{"compound": "LiAg₂Cd intermetallic", "space_group": "Fm3̄m", "system": "(110) surface plane, 9.1-Å-thick slab", "method": "PET-OMAD-S (machine-learned potential)", "surface energy [J/m2]": 0.83}
{"compound": "Sn₄S₂TeSe₅", "space_group": "Pm", "method": "PET-OMAD-S (machine-learned potential)", "remark": "doubtful: it includes the strain energy of another functional's geometry", "formation energy [eV/atom]": -0.32}
{"compound": "NbPSe(100) slab", "space_group": "Immm", "system": "3.4-Å-thick slab", "method": "DFT (PBEsol)", "surface energy [J/m2]": 1.04}
{"compound": "SrHfTe₆ (strontium hafnium telluride)", "space_group": "Amm2", "method": "PBE+D3(BJ)", "density of states within about 0.2 eV of the Fermi level [states/eV per atom]": 0.374}
{"compound": "TiSnS₄ (titanium tin sulfide)", "space_group": "P2/m", "method": "PBE+D3(BJ)", "volume [Å³/atom]": 20.4}
{"compound": "WMoS4", "space_group": "Pm", "system": "sheet, 1 layer", "method": "MACE-MPA-0+D3(BJ) (machine-learned potential)", "cleavage energy [J/m2]": 0.52}
{"compound": "In₅P₄As(112̄0) slab", "space_group": "R3m", "system": "4.2-Å-thick slab", "method": "PET-OMat-S (machine-learned potential)", "surface energy [J/m2]": 0.44}
{"compound": "TaNbN₂ (tantalum niobium nitride)", "space_group": "P6̄m2", "system": "(112̄0) surface plane, 4.4-Å-thick slab", "method": "DFT (PBE)", "surface energy [J/m2]": 3.00}
{"compound": "TiCrO₄ (titanium chromium oxide)", "space_group": "Cmmm", "system": "(010) surface plane, 6.5-Å-thick slab", "method": "DFT (PBE)", "mean distance to the nearest neighbour [Å]": 1.854, "distance between the film's outermost nuclei [Å]": 5.877, "shortest distance between two atoms [Å]": 1.796}
{"compound": "α-CuInSe₂(110) slab", "system": "6.1-Å-thick slab", "method": "DFT-LDA", "ionization energy [eV]": 5.34, "experiment": "CuInSe2 (I-42d): ionisation energy 5.65 eV (single crystal, (011) face, photoelectron spectroscopy)"}
{"compound": "ScSbSe₂Te", "space_group": "R3m", "method": "SCAN", "remark": "doubtful: it includes the strain energy of another functional's geometry", "formation energy [eV/atom]": -0.86}
{"compound": "NaHS(100) slab", "space_group": "P2₁/m", "system": "11.3-Å-thick slab", "method": "DFT (PBEsol)", "electron affinity [eV]": 2.00}
{"compound": "HfZrS₄ (hafnium zirconium sulfide)", "space_group": "P2/m", "method": "PBE+D3(BJ)", "hole mass (harmonic mean over directions) [m_e]": 0.636}
{"compound": "ThHf₂O₆ (thorium hafnium oxide)", "space_group": "P3̄1m", "system": "neutral Hfᵢ, 27-atom simulation cell", "method": "r²SCAN+D3(BJ)-ATM", "net spin moment of the cell [μB]": 2, "largest spin moment on one atom [μB]": 0.351}
{"compound": "TaWMoP3", "space_group": "Amm2", "method": "DFT (PBEsol)", "volume [Å³/atom]": 14.6}
{"compound": "CaZn₂Sb₂ (calcium zinc antimonide)", "space_group": "P3̄m1", "system": "neutral Va(Ca), 30-atom simulation cell", "method": "DFT (PBE)", "density of states within about 0.4 eV of the Fermi level [states/eV per atom]": 0.213}
{"compound": "Si₃CGe₂", "space_group": "P3m1", "system": "neutral C(Ge) (site 1 of 2), 24-atom simulation cell", "method": "DFT (PBEsol)", "density of states within about 0.4 eV of the Fermi level [states/eV per atom]": 0.136}
{"compound": "Co(110) slab", "space_group": "Fm3̄m", "system": "5.0-Å-thick slab", "method": "CHGNet 0.3.0 (machine-learned potential)", "surface energy [J/m2]": 1.74, "experiment": "Co (Fm-3m): mean surface energy 1.95 J/m² (solid at melting point)"}
{"compound": "WO₂F₂", "system": "neutral Va(O) in a sheet, 20-atom simulation cell", "method": "DFT (PBEsol)", "remark": "doubtful", "work function [eV]": 5.82}
{"compound": "In₂Ga₃PAs₄(100) slab", "space_group": "I4̄m2", "system": "4.1-Å-thick slab", "method": "TPSS", "electron affinity [eV]": 3.74}
{"compound": "Al2Ga4P3As3", "space_group": "P1", "system": "neutral P-on-Ga antisite (site 2 of 4), 36-atom cell, from the pure elements", "method": "r²SCAN+rVV10", "remark": "doubtful: it includes the strain energy of another functional's geometry", "formation energy [eV]": 2.99}
{"compound": "inverse Heusler Mn2CoSi", "space_group": "F-43m", "system": "neutral Co vacancy, 32-atom cell", "method": "DFT (PBEsol)", "remark": "doubtful", "density of states within about 0.4 eV of the Fermi level [states/eV per atom]": 0.655, "net spin moment of the cell [μB]": 20.87, "largest spin moment on one atom [μB]": 2.721}
{"compound": "YSc₂In₂N₅ (yttrium scandium indium nitride)", "space_group": "I4mm", "method": "DFT (PBE)", "elastic Debye temperature [K]": 584.6}
{"compound": "bcc In(001) slab", "system": "13.3-Å-thick slab", "method": "DFT (PBEsol)", "density of states within about 0.2 eV of the Fermi level [states/eV per atom]": 0.626}
{"compound": "Ge₃Si₃N₈", "space_group": "Cc", "system": "neutral Si(Ge) (site 1 of 3), 28-atom supercell, elemental reference states", "method": "PET-OMat-S (machine-learned potential)", "formation energy [eV]": -2.42}
{"compound": "SnSe₂ (tin selenide)", "system": "neutral Se(Sn) in a sheet, 36-atom simulation cell", "method": "HSE06 hybrid DFT", "calculated widest gap near the Fermi level [eV]": 1.445, "calculated gap between filled and empty levels [eV]": 1.445}
{"compound": "WMoSe₂Te₂", "space_group": "P3m1", "system": "neutral Se(W) (next to 6 Se), 48-atom supercell, elemental reference states", "method": "r2SCAN meta-GGA", "remark": "doubtful: it includes the strain energy of another functional's geometry", "formation energy [eV]": 4.33}
{"compound": "SnGe (tin germanide)", "space_group": "Pmma", "method": "AM05", "density of states within about 0.4 eV of the Fermi level [states/eV per atom]": 0.116}
{"compound": "fct PtFe(110) slab", "system": "9.5-Å-thick slab", "method": "DFT (PBEsol)", "net magnetic moment [μB/atom]": 1.68}
{"compound": "cubic K₂Sn₂O₃", "system": "neutral Va(O), 28-atom simulation cell", "method": "DFT (PBEsol)", "mean outward shift of the defect site's first shell of neighbours [Å]": -0.284, "largest shift of a host atom [Å]": 0.289}
{"compound": "rhombohedral Sb(0001) slab", "system": "18.4-Å-thick slab", "method": "WC", "remark": "doubtful: it includes the strain energy of another functional's geometry", "surface energy [J/m2]": 0.27}
{"compound": "ilmenite KSbO₃(101̄1) slab", "system": "13.6-Å-thick slab", "method": "DFT (PBEsol)", "ionization energy [eV]": 4.85}